[LDA] CdTe2Zn (space group P-4m2), -3% uniaxial strain parallel to [110]: m_h* (harmonic average over directions) = 0.135 mₑ
[GGA-PBEsol] BiLi (space group P6_3/mmc) (remark: doubtful): density of states N(E) averaged over approximately E_F ± 0.2 eV = 0.377 states/eV per atom
[r²SCAN] MgSe4Sn2Sr (space group Cmmm), (100) biaxial strain, ε = +3% (remark: doubtful): n(589 nm) = 4.043, imaginary refractive index (589 nm) = 2.335
[GGA-PBEsol] Co2Fe8MnNi (space group Pmm2), keeping the MnFe8Pt2Ni lattice (remark: doubtful): density of states N(E) averaged over approximately E_F ± 0.4 eV = 1.276 states/eV per atom, degree of spin polarisation around E_F = -26.99 %, largest on-site spin moment = 2.853 μ_B
[HSE12] Sc4GaN5 (space group I-4m2): theoretical bandgap = 3.75 eV
[revM11] rhombohedral Bi2Se3: theoretical bandgap = 5.37 eV [lab value: band gap 0.27 eV (tetradymite, 298 K)]
[PET-OMat-S (machine-learned potential)] Y2GaAl4Si (space group Amm2), -0.75% biaxial strain in the (001) plane: volume per atom = 19.1 A^3/atom
[r²SCAN] C2N2TiW3 (space group P3m1), keeping the CrW3C2N2 lattice: net magnetic moment μ = 0.10 μB/atom
[PET-OMAD-S (machine-learned potential)] Ti5Ta (space group P-62m) (remark: without LO-TO splitting): highest-frequency Γ mode without LO–TO splitting = 286 cm⁻¹
[r2SCAN+SOC] PoSe3 (space group Im-3m), (001) biaxial strain, ε = +2.25%: density of states N(E) averaged over approximately E_F ± 0.2 eV = 0.541 states/eV per atom, mean Fermi velocity ⟨v_F⟩ = 10.78 10⁵ m/s
[GGA-PBEsol] Ge2Mo (space group P6_222): elastic tensor component C44 = 109.4 GPa, ν_H = 0.237, polycrystalline longitudinal sound velocity = 6.075 km s⁻¹, aggregate shear-wave velocity V_S = 3.567 km s⁻¹, Debye temperature derived from elastic moduli = 479.1 K
[r²SCAN] Co4PbSc5 (space group P4/mmm): density of states N(E) averaged over approximately E_F ± 0.2 eV = 0.405 states/eV per atom, degree of spin polarisation around E_F = 20.70 %, largest on-site spin moment = 1.236 μ_B
[PET-OMat-S (machine-learned potential)] CaCo2Sn2 (space group I4/mmm): formation energy from the elements = -0.18 eV/atom
[rVV10] C6FeGe2P6 (space group P-3), keeping the FePb2C6P6 lattice: elastic tensor component C33 = 10.60 GPa, elastic tensor component C44 = 9.74 GPa, ν_H = 0.152
[HSE] PbSSe3Zn3 (space group P3m1), keeping the PbCd3SSe3 lattice: theoretical bandgap = 1.74 eV
[PET-OMat-S (machine-learned potential)] ZrTaC2 (space group P-3m1): G_H = 179.6 GPa, Hill-averaged Young's modulus = 437.7 GPa, elastic tensor component C11 = 490.0 GPa, elastic tensor component C12 = 134.8 GPa, elastic tensor component C13 = 153.5 GPa, elastic tensor component C33 = 467.0 GPa
[MACE-MPA-0+D3(BJ) (machine-learned potential)] AgO2Sb (space group Pma2): formation energy from the elements = -0.94 eV/atom
[PET-OMat-S (machine-learned potential)] CoFePd6 (space group P4/mmm), (001) biaxial strain, ε = -1.5%: elastic strain energy = 3.576 meV per atom, mean in-plane normal stress in the tension-positive convention = -2.719 GPa
[GGA-PBEsol] Al2B3As3Sb2 (space group Imm2): density of states N(E) averaged over approximately E_F ± 0.2 eV = 0.219 states/eV per atom
[HSE] ZrTaV4 (space group I212121): density of states N(E) averaged over approximately E_F ± 0.4 eV = 1.159 states/eV per atom
[r2SCAN+D3(BJ)] AuBr3FeI (space group P1): largest on-site spin moment = 3.740 μ_B
[GGA-PBEsol] Ba2LaO6Sb (space group R-3), -1.5% equibiaxial strain in (0001), other strain components zero: mean NN distance = 2.163 Å, shortest O–neighbor distance in the first coordination shell = 1.992 Å, maximum first-shell O–neighbour separation r_max = 1.992 Å
[EAM (force field)] Co7Mo (space group P-6m2): lowest optical phonon frequency at Γ (imaginary shown as negative) = 69.17 cm⁻¹
[HSE03] Fe3PbTe2 (space group P6_3/mmc): net magnetic moment μ = 1.51 μB/atom
[rVV10] C6Cl2N4S2 (space group P2_1/c), at a pressure of 2 GPa: volume per atom = 13.9 A^3/atom [lab value: C6Cl2N4S2 (P21/c) at ambient pressure: volume 15.53 Å³/atom (293 K, diffraction)]
[SevenNet-l3i5 (machine-learned potential)] P5Sn4 (space group C2/m) (remark: doubtful: it relaxed to a cell whose proportions differ from the given one's by over 8%): formation energy from the elements = 0.14 eV/atom
[rev-vdW-DF2] F6H8P2Ti (space group P-3m1) (remark: doubtful): m_h* (harmonic average over directions) = 8.803 mₑ
[mBJ] rock-salt SnTe (space group Fm-3m), +0.5% uniaxial strain along [111]: theoretical lowest direct bandgap = 0.277 eV [lab value: unstrained SnTe (NaCl type, Fm-3m): band gap 0.18 eV (300 K)]
[GGA-PBEsol] Bi2Ca4O (space group I4/mmm), +2.4% [001]/[100] shear strain: electron effective mass m* = 0.20 mₑ
[AM05] Nb4Ti (space group I4/m), keeping the TiMo4 lattice: theoretical bandgap = 0.00 eV
[BEEF-vdW] Au6BiIn2 (space group C2/m): formation energy from the elements = -0.05 eV/atom
[GGA-PBEsol] In3Pd2 (space group P-3m1), (0001) biaxial strain, ε = -1.2% (remark: doubtful): elastic strain energy = 3.605 meV per atom